Computed values

DFT (PBEsol) predicts that Ce$_4$Cu$_4$O$_4$Te$_3$S in I4mm has an average volume per atom of 18 Å3/atom.

WC predicts that a (11-20) slab of Nb$_2$CN in P3m1 (7.7 Å film) has a density of states N(E) averaged over approximately E$_F$ ± 0.2 eV of 0.477 states/eV per atom.

SCAN+rVV10 gives a (110) slab of Rb$_2$TiBr$_4$I$_2$ in C2/m (12.4 Å film) an ionization energy of 6.1 eV.

DFT-LDA predicts that the (100) surface of FePt in C2/m (17.3 Å film) has a density of states N(E) averaged over approximately E$_F$ ± 0.2 eV of 0.956 states/eV per atom, a spin polarization P close to the Fermi level of -33.13 % and a maximum local spin moment of 2.880 μ_B.

HSE06 hybrid DFT predicts that a (110) slab of La$_3$Pt$_4$Ge$_2$ in C2/m (8.0 Å film) has a workfunction of 3.3 eV.

DFT (PBEsol) predicts that the (100) surface of BaCuSF in P4/nmm (8.1 Å film) has a surface energy per unit area of 0.5 J m⁻².

r2SCAN meta-GGA predicts that ZnW$_8$N$_9$ in R3m (far pair) (remark: doubtful: the cell, or its vacuum, may be too small for this result) has a defect pairing energy (negative when pairing is favourable) of 0.168 eV.

r2SCAN meta-GGA predicts that a neutral O interstitial in Ti2Rh6B in Fm-3m (36-atom cell) has a density of states N(E) averaged over approximately E$_F$ ± 0.4 eV of 0.562 states/eV per atom.

DFT (PBEsol) predicts that a (110) slab of ordered RbMg$_{0.5}$Cd$_{0.5}$F$_3$ in Fm-3m (9.0 Å film) has an electron affinity of 4.1 eV.

r²SCAN+D3(BJ) predicts that a (010) slab of Ga$_2$Si$_2$O$_7$ in P2$_1$/c (9.4 Å film) has an ionization energy of 8.1 eV.

HSE06 hybrid DFT gives MgZrRhZn in F-43m a density of states N(E) averaged over approximately E$_F$ ± 0.2 eV of 0.518 states/eV per atom and an average v$_F$ of 5.409 10⁵ m/s.

MACE-MPA-0 (machine-learned potential) gives ordered GaAs$_{0.375}$P$_{0.125}$Sb$_{0.5}$ in R-3m a bulk modulus B$_0$ of 53 GPa.

DFT (PBEsol) gives a neutral Hf self-interstitial in ordered Sc$_7$Hf$_{0.5}$Ti$_{0.5}$ in Amm2 (32-atom cell) a density of states N(E) averaged over approximately E$_F$ ± 0.4 eV of 1.444 states/eV per atom.

PBE0 gives Zn-site Hg (site 2 of 2) in monoclinic ZnAs$_2$ (1 in 16) a calculated maximum gap around the Fermi energy of 1.594 eV and a calculated highest occupied to lowest unoccupied eigenvalue gap of 1.594 eV. When undoped ZnAs2 (monoclinic, P21/c) is measured, the band gap is 1.05 eV (exciton optical spectroscopy).

HSE06 hybrid DFT predicts that a neutral Li interstitial in Ba2SrB2O6 in C2/m (33-atom cell) has a calculated maximum gap around the Fermi energy of 4.067 eV, a calculated highest occupied to lowest unoccupied eigenvalue gap of 0.649 eV, a net μ$_{spin}$ per cell of 1 μ_B and a maximum local spin moment of 0.062 μ_B.

r²SCAN+SOC predicts that a neutral Nb vacancy in Nb2W3Mo2 in R-3m (28-atom cell) has a density of states N(E) averaged over approximately E$_F$ ± 0.4 eV of 0.544 states/eV per atom.

BEEF-vdW predicts that Sn-site Zn in Ba$_2$Au$_7$Sn in P-4m2 (1 in 4) has a density of states N(E) averaged over approximately E$_F$ ± 0.4 eV of 0.355 states/eV per atom.

PBEsol+U predicts that Co substituting for W in wolframite-type MgWO4 in P2/c (25% Co) has a net μ$_{spin}$ per cell of 3 μ_B and a maximum local spin moment of 1.322 μ_B.

DFT (PBEsol) predicts that Ni-site Co in Mn$_2$Rh$_9$Ni in P4/mmm (1 in 4) (remark: doubtful) has a density of states N(E) averaged over approximately E$_F$ ± 0.4 eV of 1.228 states/eV per atom, a spin polarization P close to the Fermi level of 26.13 %, a net μ$_{spin}$ per cell of 11.62 μ_B and a maximum local spin moment of 2.663 μ_B.

DFT (PBEsol) gives Ni-site Ag (11-fold site) in Ni$_5$Si$_2$ in P2/m (1 in 20) a ΔE$_{sub}$ of 1.4 eV.

HISS predicts that a (010) slab of Cs$_2$WO$_2$F$_4$ in C2/m (12.3 Å film) (remark: doubtful: it includes the strain energy of another functional's geometry) has a surface energy per unit area of 0.2 J m⁻².

BEEF-vdW gives S-site Br in Y$_4$PSe$_2$S in P2/m (1 in 4) a density of states N(E) averaged over approximately E$_F$ ± 0.4 eV of 0.408 states/eV per atom.

r2SCAN meta-GGA predicts that Au-site Ag in Ba$_2$MgAu$_6$Si in R-3m (1 in 18) has a lattice parameter along the a axis of 6.804 angstrom, a lattice parameter c of 18.35 angstrom, an average distance from the dopant site to its 6 nearest neighbors of 2.798 angstrom and a relative change in mean atomic volume of 0.176 %.

PET-OMAD-S (machine-learned potential) gives a (110) slab of Ca$_2$LaRh in Cmcm (11.2 Å film) a surface energy per unit area of 0.8 J m⁻².

DFT (PBEsol) predicts that Hf$_2$Au$_3$ in I4/mmm has a bulk modulus B$_0$ of 168 GPa.

DFT-LDA predicts that Ti$_4$SiC$_2$As in P-6m2 has a density of states N(E) averaged over approximately E$_F$ ± 0.2 eV of 0.449 states/eV per atom.

r2SCAN meta-GGA gives Y$_2$Pt$_5$Si$_2$ in P4/mmm a density of states N(E) averaged over approximately E$_F$ ± 0.4 eV of 0.370 states/eV per atom.

r2SCAN meta-GGA predicts that Sc$_3$CoIn$_2$ in P4/mmm has a lattice parameter along the a axis of 3.281 angstrom and a lattice parameter c of 11.25 angstrom.

SG4 predicts that an ultrathin sheet of ScOCl in Pmmn (3 layers) has a CBM effective mass of 1.19 m_e.

r2SCAN meta-GGA gives Ba$_2$Ru$_2$AsPF$_2$ in Imma a crystallographic density D$_x$ of 6.426 g/cm^3, a mean NN distance of 2.484 angstrom, a lattice parameter along the a axis of 5.861 angstrom, a lattice constant b of 5.876 angstrom, a lattice parameter c of 18.63 angstrom and a mean P–neighbor distance (4 nearest neighbors) of 2.322 angstrom.

DFT (PBEsol) predicts that S-site F (next to 2 Hf and 1 Sb) in a sheet of HfSbS$_4$ (1 in 24) (remark: doubtful) has a workfunction of 5.8 eV.

MS1 predicts that Li-site Mn in α-Li$_2$O (1 in 32) (remark: doubtful: it includes the strain energy of another functional's geometry) has a ΔE$_{sub}$ of 4.8 eV.